First-principles data

Compound & Space group & System & experimental value & Functional & Result \\
\hline
Ca4ZnO5 & R-3m & - & - & rigid-ion Morse (force field) & VRH shear modulus G 54.40 GPa; Young's modulus (Voigt–Reuss–Hill average) 142.6 GPa; second-order elastic constant C$_{11}$ 174.7 GPa; second-order elastic constant C$_{12}$ 103.9 GPa; second-order elastic constant C$_{13}$ 91.57 GPa; second-order elastic constant C$_{33}$ 210.0 GPa \\
Co2 Mn1 & P$\bar{3}$m1, No. 164 & 2.5 GPa & - & r2SCAN & mean atomic volume 10 Å³/atom \\
iron platinum & P$\bar{6}$m2, No. 187 & 8 GPa & FePt (P4/mmm) at ambient pressure: saturation moment per atom = 1.7 μB (magnetization) & LDA & magnetic moment 1.5 μ_B/atom \\
BaMn2As2 & I4/mmm & spins alternating (110) planes & - & PBE & volumetric mass density 5.790 g/cm³; mean nearest-neighbour distance 2.702 Å \\